formula & symmetry & case & measured & theory & remark & result \\
\hline
Al$_3$NiPtRu (110) & P4mm & film thickness 8.6 Å & - & DFT-r2SCAN & - & γ$_{surf}$ 1.7 J/m2 \\
Al$_2$CoFe$_4$ (0001) & R-3m & film thickness 5.8 Å & - & DFT-PBEsol & - & magnetization M 1.3 Bohr magnetons per atom \\
scheelite-type BaWO4 & I41/a & Sc substituting for Ba, 1 in 8 & - & DFT-r2SCAN & - & total spin magnetic moment of the cell 1 μB; largest on-site spin moment 0.266 μB \\
AuBa$_2$O$_2$Br & R-3m & neutral vacant Br site (VBr), 24-atom cell, μ$_i$ = μ$_i$(pure element) & - & DFT-HSE06 & - & E$_{form}$ 4.3 eV \\
Al$_2$MgO$_4$ spinel & Fd-3m & substitutional Pd impurity at the Al site (PdAl), 1 of 16 replaced & - & r2SCAN+rVV10 & - & calculated HOMO-LUMO gap 0.906 eV \\
SnSrLi$_2$Se$_4$ & I-42m & substitutional Mg impurity at the Li site (MgLi), 1 of 8 replaced & - & DFT-PBEsol & - & calculated maximum gap around the Fermi energy 1.443 eV; calculated HOMO-LUMO gap 0.000 eV \\
KCaBrI2 & P21/m & (010) surface, 9.2 Å film & - & DFT-HSE06 & - & ionization potential (IP) 6.8 eV \\
InGa3 & P4mm & Mg substituting for In, 1 in 8 & - & vdW-DF-cx & doubtful & average DOS within approximately ±0.4 eV of the Fermi level 0.383 states/eV per atom \\
CuPt$_3$Pd$_3$Co$_4$Fe & Pm & - & - & DFT-r2SCAN & - & average DOS within approximately ±0.4 eV of the Fermi level 0.713 states/eV per atom; spin polarisation near the Fermi level -59.49 %; largest on-site spin moment 3.364 μB; formation energy referenced to the Pmm2 phases of FeCo$_4$Pt$_6$Cu and FeCo$_4$Pd$_6$Cu -10.33 meV/atom \\
GaNi$_2$La (10-10) & P6$_3$/mmc & film thickness 14.4 Å & - & DFT-PBEsol & - & calculated bandgap 0.0 eV \\
Y6As2PTe3 & P-1 & Cl substituting for Te (site 2 of 2), 1 in 9 & - & DFT-PBEsol & - & substitution energy E$_{sub}$ -0.1 eV \\
TlWOBr$_4$ & C2/m & - & - & r2SCAN+rVV10 & - & average DOS within approximately ±0.4 eV of the Fermi level 0.568 states/eV per atom \\
Cd$_2$Sc$_2$AlMg$_3$ & Immm & - & - & PET-OMAD-S (machine-learned potential) & - & bulk modulus 57 GPa \\
CaCoF4 & I41/a & (001) surface, 8.2 Å film & - & DFT-r2SCAN & - & ionization potential (IP) 5.8 eV \\
MoTi$_4$HfN$_6$ (100) & C2/m & film thickness 9.1 Å & - & r2SCAN+rVV10 & - & γ$_{surf}$ 3.0 J/m2 \\
NiTa$_2$Ge & P2$_1$/m & - & - & DFT-r2SCAN & - & average volume per atom 15 A^3/atom \\
YMg$_4$Ca$_5$ (101) & P4/mmm & film thickness 15.2 Å & - & DFT-PBEsol & - & work function 3.1 eV \\
EuMg$_2$ & - & thin (10-10)-oriented layer, ~11 Å thick & - & BEEF-vdW & - & work function 3.2 eV \\
Hg$_3$CdS$_2$Te$_2$ & R3m & neutral Hg-on-Cd antisite (HgCd), 32-atom simulation cell & - & r2SCAN0 & - & calculated HOMO-LUMO gap 0.073 eV \\
W$_2$S$_3$Te & C2/m & - & - & r2SCAN+D3(BJ) & - & m$_e$* 0.56 m0 \\
Bi$_4$Hf$_5$ (001) & I4/m & film thickness 3.8 Å & - & r2SCAN+D3(BJ) & - & γ$_{surf}$ 1.3 J/m2 \\
SrNi2Ge & R-3m & (11-20) surface, 4.1 Å film & - & DFT-PBEsol & - & calculated bandgap 0.0 eV \\
Tl2CdGeSe4 & I-42m & - & - & DFT-r2SCAN & - & heat of formation -0.5 eV per atom \\
NiAs-type CoS & P63/mmc & (10-10) surface, 11.4 Å film & - & HISS & - & average DOS within approximately ±0.2 eV of the Fermi level 0.280 states/eV per atom \\
Nb$_2$SnO$_6$ (001) & C2/c & film thickness 8.3 Å & bulk Nb2SnO6 (C2/c): band gap = 2.4 eV & optPBE-vdW & - & calculated bandgap 2.6 eV \\
IrO3 & R-3c & - & - & DFT-PBEsol & - & average volume per atom 11 A^3/atom \\
PdCo$_2$Fe$_3$ & P4/mmm & - & - & SevenNet-0 (machine-learned potential) & - & average volume per atom 12 A^3/atom \\
TaNi5 & C2/m & (100) surface, 11.4 Å film & - & optB88-vdW & doubtful & work function 4.5 eV \\
CuWTa$_2$ (110) & P4/mmm & film thickness 4.6 Å & - & DFT-PBEsol & - & work function 4.7 eV \\
Nb3Mo2Ru & Cmmm & - & - & PET-OMat-S (machine-learned potential) & - & bulk modulus 219 GPa \\
Cd$_9$Se$_3$Te$_5$S & P31m & intermediate pair & - & SCAN & doubtful: it includes the strain energy of another functional's geometry & energy of the pair relative to the two isolated defects -0.046 eV \\
Ni$_4$Pd$_2$PtFe & Pmmm & neutral Fe-on-Pt antisite (FePt), 32-atom simulation cell & - & TM & - & average DOS within approximately ±0.4 eV of the Fermi level 0.982 states/eV per atom; spin polarisation near the Fermi level -54.43 %; total spin magnetic moment of the cell 30.13 μB; largest on-site spin moment 3.102 μB \\